DFT results

crystal; symmetry; system; theory; remark; result; measured
C15 ZrCr2; Fd-3m, #227; -; rVV10; -; E_f -0.04 eV per atom; -
marcasite FeTe2; Pnnm; -; r2SCAN+D3; -; magnetic moment per atom 0.00 μ_B/atom; -
ScAlO3 perovskite; Pnma; -; PBE+D3; -; E_f -3.34 eV per atom; -
CsBiGeS4; P21/c; -; HSE06 hybrid DFT; -; average volume per atom 30.6 A^3/atom; volume = 28.72 Å³/atom (153 K, diffraction)
Cr2O3; R-3c; -; optB88-vdW; without LO-TO splitting; highest-frequency Γ mode without LO–TO splitting 630 1/cm; -
MnPd; Pm-3m, #221; -; GGA-PBEsol; -; E_f -0.20 eV per atom; -
Na3Si17; Fd-3m; -; vdW-DF3-opt2; -; "vL 7.74 km/s; vT 4.44 km/s; characteristic Debye temperature Θ 541 K"; Debye temperature = 575 K (type-II clathrate, calorimetric, heat capacity)
spinel cadmium chromium selenide; Fd-3m, #227; -; r2SCAN meta-GGA; -; B0 73 GPa; bulk modulus = 81 GPa (powder, 300 K, synchrotron XRD in helium)
h-lutetium manganite; P63cm, #185; -; optB86b-vdW; -; computed band-gap energy 0.58 eV; band gap = 1.1 eV (single crystal, onset of optical conductivity)
Bi2Mo2O9; P21/c; -; GGA-PBEsol; -; top Γ-point phonon frequency ν_max with the long-range dipole-dipole (LO-TO) correction 907 1/cm; -
magnesium antimonide; P-3m1, #164; -; r2SCAN meta-GGA; -; cohesive energy E_coh 2.54 eV per atom; -
rock-salt titanium nitride; -; -; SCAN; -; long-wavelength transverse optical (TO) phonon frequency 531 1/cm; -
perovskite YTiO3; -; -; GGA-PBEsol; without LO-TO splitting; highest-frequency Γ mode without LO–TO splitting 542 1/cm; highest zone-centre phonon = 650 cm⁻¹ (single crystal, 80 K, polarized Raman scattering)
D022 TaPd3; -; -; HSE06 hybrid DFT; -; magnetic moment per atom 0.00 μ_B/atom; -
fluorite CdF2; Fm-3m; -; GGA-PBE; -; computed band-gap energy 2.90 eV; band gap = 8.0 eV (approximate)
Nd4InSbS9; P43212, #96; -; HSE06 hybrid DFT; -; E_f -1.72 eV per atom; -
inverse spinel nickel ferrite; Imma, #74; -; r2SCAN meta-GGA; -; B0 198 GPa; NiFe2O4 (Fd-3m): bulk modulus = 187.7 GPa (polycrystal, 298 K, adiabatic)
hexagonal perovskite Ba3MgSb2O9; -; -; BLYP; -; "a-axis lattice constant 5.989 Å; unit-cell parameter c 14.805 Å"; a = 5.844, c = 14.409 Å (diffraction)
strontium thiogallate; Fddd, #70; -; GGA-PBEsol; -; "a-axis lattice constant 12.147 Å; unit-cell edge length b 20.381 Å; unit-cell parameter c 20.757 Å"; a = 12.222, b = 20.501, c = 20.843 Å (orthorhombic layered, single crystal, 293 K, Fddd setting, single-crystal XRD, on the paper's own axes)
Cs2W3O9(TeO3); P63, #173; -; PBE+D3; -; "a-axis lattice constant 7.382 Å; unit-cell parameter c 12.507 Å"; a = 7.328, c = 12.408 Å (296 K, diffraction)
barringerite (diiron phosphide); -; -; rVV10; -; "single-crystal elastic constant C33 294 GPa; single-crystal elastic constant C44 101 GPa; single-crystal elastic constant C66 92.1 GPa"; -
D024 ZrPd3; P63/mmc, #194; -; BEEF-vdW, with its ensemble's spread; -; E_f -0.79 eV per atom; formation enthalpy = -337.6 kJ/mol (powder, direct synthesis calorimetry)
LiNiPO4; Pnma; -; PBE+U; -; computed band-gap energy 4.07 eV; optical gap = 5.1 eV (powder, main absorption edge in diffuse reflectance)
K3YF6; P21/c; -; rVV10; without LO-TO splitting; highest-frequency Γ mode without LO–TO splitting 453 1/cm; -
kagome-staircase nickel orthovanadate; -; -; revPBE; -; magnetic moment per atom 0.15 μ_B/atom; -
rock-salt europium telluride; -; -; LAK; -; "vL 3.27 km/s; vT 1.96 km/s; characteristic Debye temperature Θ 190 K"; Debye temperature = 140 K (calorimetric, specific heat)
orthorhombic lanthanum scandate; -; -; r2SCAN+rVV10; -; "a-axis lattice constant 5.776 Å; unit-cell edge length b 8.072 Å; unit-cell parameter c 5.666 Å"; a = 5.791, b = 8.095, c = 5.68 Å (diffraction, on the paper's own axes)
rock-salt potassium iodide; -; on the r2SCAN+rVV10 structure; an optimally tuned hybrid with spin-orbit coupling; -; computed minimum direct energy gap 6.68 eV; band gap = 6.3 eV
CsCl-type TiOs; -; -; optB86b-vdW; -; average volume per atom 14.6 A^3/atom; volume = 14.61 Å³/atom (diffraction)
CoS2; Pa-3; -; r2SCAN meta-GGA; -; "aggregate shear modulus 65.8 GPa; E_iso 166 GPa; effective isotropic Poisson ratio 0.262; single-crystal elastic constant C11 185 GPa; single-crystal elastic constant C12 82.0 GPa; single-crystal elastic constant C13 82.0 GPa"; -
lanthanum calcium oxyborate; Cm, #8; -; HSE06 hybrid DFT; -; computed band-gap energy 6.01 eV; -
K3NaSn3Se8; P4/nbm; -; optB86b-vdW; -; computed minimum direct energy gap 1.33 eV; -